| Compound | Symmetry | Case | Method | Remark | Result | measured |
|---|---|---|---|---|---|---|
| ordered Hf0.2Zr0.8N | I4/m | neutral vacancy on the nitrogen sublattice (next to 1 Hf and 5 Zr), supercell size: 30 atoms | PBEsol | - | electronic density of states near the Fermi level (within about 0.4 eV) 0.337 states/eV per atom | - |
| Ti2CN | Pmmn | (001) slab, 18.1 Å thick layer | PBEsol | - | electronic density of states near the Fermi level (within about 0.2 eV) 0.328 states/eV per atom | - |
| 4H-GeC | - | boron incorporated on the germanium sublattice (site 2 of 2), -2% biaxial strain in the (0001) plane, 1/16 doping | PBEsol | - | calculated maximum gap around the Fermi energy 1.866 eV; calculated E_gap (HOMO-LUMO) 0.000 eV | - |
| Sr4ZrSn3O12 | P4/m | - | PBEsol | doubtful: it includes the strain energy of another functional's geometry | formation energy referenced to the I4/mcm phases of SrSnO3 and SrZrO3 -12.12 meV atom⁻¹ | - |
| Li2BiNbO6 | R-3 | (11-20) slab, 10.3 Å thick layer | LDA | - | electron affinity (EA) 6.39 eV | - |
| ordered GaAs0.8Sb0.2 | Imm2 | (010) slab, 10.2 Å thick layer | HSE06@PBE | - | ionization potential (IP) 4.88 eV | - |
| YLaSiGeO7 | P1 | - | PBE | - | electron effective mass m* 0.50 m₀ | - |
| HfPtSi | Pnma | (010) slab, 3.9 Å thick layer | PBEsol | - | calculated band gap 0.00 eV | - |
| PbI2 | P6_3mc | two-dimensional crystal, 2L | PBE+D3(BJ) | - | cleaving energy 0.20 J m⁻² | - |
| Be12Ti | C2/m | - | PBE | - | electronic density of states near the Fermi level (within about 0.4 eV) 0.213 states/eV per atom | - |
| B2NP | R3m | (11-20) slab, 5.8 Å thick layer | vdW-DF-cx | - | electron affinity (EA) 4.25 eV | - |
| rock-salt RbCl | Fm-3m | - | MS2 | - | calculated band gap 5.69 eV | band gap = 8.5 eV (rock salt, mostly low-temperature values) |
| zinc-blende InP | - | - | GLLB-SC | - | calculated band gap 1.46 eV | band gap = 1.34 eV (zinc blende, 300 K) |
| Ge3SSeTe | P3m1 | sheet, 1 layer | rev-vdW-DF2 | - | cleaving energy 0.94 J m⁻² | - |
| Ge2SiC | Pmn21 | (100) surface, 6.2 Å film | r2SCAN+SOC | doubtful | WF 4.46 eV | - |
| B3 AlAs | - | (110) slab, 8.1 Å thick layer | PBE | - | surface energy 0.70 J m⁻² | - |
| RuCoZnGe | F-43m | (110) surface, 4.1 Å film | PBEsol | - | electronic density of states near the Fermi level (within about 0.2 eV) 1.744 states/eV per atom | - |
| ordered Cd0.25Hg0.75Te | P-43m | - | PBE | - | formation energy referenced to the F-43m phases of CdTe and HgTe 3.195 meV atom⁻¹ | - |
| ZrSnS4 | Imma | (110) slab, 10.3 Å thick layer | optB88-vdW | doubtful: it includes the strain energy of another functional's geometry | surface energy 0.46 J m⁻² | - |
| RuAl2 | P-3m1 | (10-10) slab, 4.9 Å thick layer | r2SCAN | - | electronic density of states near the Fermi level (within about 0.2 eV) 0.563 states/eV per atom | - |
| ordered ZnS0.8Se0.2 | Cm | gold incorporated on the zinc sublattice (site 4 of 5), substitution level 1/15 | PBEsol | - | substitutional energy 2.61 eV | - |
| B2 CsI | - | - | PBE+D3(BJ) | doubtful: it includes the strain energy of another functional's geometry | E_form -1.81 eV/atom | formation enthalpy = -347 kJ/mol (CsCl type) |
| SnCdTe2 | R-3m | (11-20) slab, 6.5 Å thick layer | LDA | - | ⟨dNN⟩ 2.882 angstrom; slab thickness between the outermost nuclei 4.469 angstrom; shortest nearest-neighbor distance 2.815 angstrom | - |
| ordered Sn0.5Ge0.25Si0.25 | R3m | - | r2SCAN | doubtful: the gap is so narrow that the bands may be inverted | electron effective mass m* 0.02 m₀ | - |
| ordered W0.5Mo0.5SSe | Cm | - | HSE03 | - | calculated band gap 1.16 eV | W0.5Mo0.5SSe (alloy, P63/mmc): optical gap = 1.74 eV (nanostructure, UV-Vis absorbance) |
| GaAlO3 | R32 | tin incorporated on the aluminum sublattice, substitution level 1/8 | PET-OMAD-S (machine-learned potential) | - | substitutional energy 5.21 eV | - |
| ordered BiSbSe0.5Te2.5 | - | neutral bismuth on the antimony site in a sheet, supercell size: 20 atoms | PBE | - | electron affinity (EA) 4.49 eV | - |
| ordered CuIn0.5Ga0.5O2 | P-3m1 | lead incorporated on the indium sublattice, substitution level 1/4 | PBE | - | calculated maximum gap around the Fermi energy 0.293 eV; calculated E_gap (HOMO-LUMO) 0.000 eV | - |
| K2CdSe2O6 | R-3m | bismuth incorporated on the selenium sublattice, substitution level 1/8 | SevenNet-l3i5 (machine-learned potential) | - | substitutional energy 1.41 eV | - |
| Li2H2SeO5 | P2_1 | nitrogen incorporated on the oxygen sublattice (site 3 of 5), 5% N doping | RPBE | - | cell spin magnetic moment 1 Bohr magnetons; max. atomic spin moment ms 0.293 Bohr magnetons | - |
| antifluorite Na2Se | - | (110) slab, 19.4 Å thick layer | PBE | - | surface energy 0.34 J m⁻² | - |
| m-ZrO2 | - | (001) slab, 5.3 Å thick layer | LDA | doubtful: the cells may differ in a second way, such as a distortion that only some of them made, so their differences needn't come from the stated change | electron affinity (EA) 3.70 eV | ZrO2 (phase not stated): electron affinity = 2.07 eV |